First-principles data

Task: estimate the PET-MAD-S 1.6 (machine-learned potential) result for CsRb2Au3SbAs (Cm, No. 8).
Answer: volume per atom 33 Å3/atom

Task: estimate the DFT-r2SCAN result for Y6ZnSe5 (C2/m, No. 12).
Answer: volume per atom 24 Å3/atom

Q: What does DFT-PBEsol give for CaAs2 (Pnma, No. 62)?
A: The volume per atom is 22 Å3/atom.

Task: estimate the DFT-r2SCAN result for BaEu2NiO5 (Immm, No. 71).
Answer: volume per atom 14 Å3/atom
When BaEu2NiO5 (Immm) is measured, the volume is 14.24 Å³/atom (diffraction).

Task: estimate the DFT-PBEsol result for Ba3SrPt4In8 (Cm, No. 8).
Answer: volume per atom 25 Å3/atom

Q: What does DFT-PBEsol give for IrNi3GeSi3 (R3, No. 146)?
A: The volume per atom is 12 Å3/atom.

Q: What does DFT-HSE06 give for Cu2GeTe3 (Cm, No. 8)?
A: The volume per atom is 27 Å3/atom.

Task: estimate the rev-vdW-DF2 result for PtPd3Te5Se3 (P1, No. 1).
Answer: volume per atom 23 Å3/atom

Q: What does DFT-HSE06 give for Mg2Sc2MnS6 (C2/m, No. 12)?
A: The volume per atom is 19 Å3/atom.

Task: estimate the DFT (LDA) result for Na2TaNbO6 (R3, No. 146).
Answer: volume per atom 12 Å3/atom

Q: What does DFT-r2SCAN give for Mg5In (Amm2, No. 38)?
A: The volume per atom is 22 Å3/atom.

Task: estimate the DFT-HSE06 result for La4Zn4SiGe3 (C2, No. 5).
Answer: volume per atom 23 Å3/atom

Task: estimate the PET-OMat-S (machine-learned potential) result for half-Heusler ScPtSn.
Answer: volume per atom 22 Å3/atom
Experimentally, ScPtSn (P-62c) has a volume of 19.13 Å³/atom (diffraction).

Task: estimate the DFT-PBEsol result for TaTi2Mo5 (Fmmm).
Answer: volume per atom 16 Å3/atom

Q: What does EAM (force field) give for Au3Ag2 (I4/mmm, No. 139)?
A: The volume per atom is 17 Å3/atom.

Q: What does DFT-HSE06 give for Fe2Rh4Pt3 (C2/m, No. 12) (remark: not the ground state; doubtful)?
A: The volume per atom is 14 Å3/atom.

Q: What does DFT-r2SCAN give for GaAl2P3 (Cc, No. 9)?
A: The volume per atom is 20 Å3/atom.

Task: estimate the DFT-r2SCAN result for Cs2TeCl4Br2 (I4/mmm, No. 139).
Answer: volume per atom 35 Å3/atom

Task: estimate the DFT (LDA) result for Cs4Sn2Br3ClI4 (C2/m).
Answer: volume per atom 41 Å3/atom

Q: What does MACE-MPA-0 (machine-learned potential) give for TiIr2 (Fd-3m, No. 227)?
A: The volume per atom is 16 Å3/atom.

Q: What does DFT-PBEsol give for Pr2S2Te (I4/mmm)?
A: The volume per atom is 27 Å3/atom.

Q: What does DFT-r2SCAN give for Cd6Zn6S9TeSe2 (P31m, No. 157)?
A: The volume per atom is 24 Å3/atom.

Q: What does DFT (LDA) give for Cd2Ge2As3P (C2)?
A: The volume per atom is 24 Å3/atom.

Q: What does DFT-PBEsol give for Mg2Zr6Co3Ru5 (Pm, No. 6)?
A: The volume per atom is 16 Å3/atom.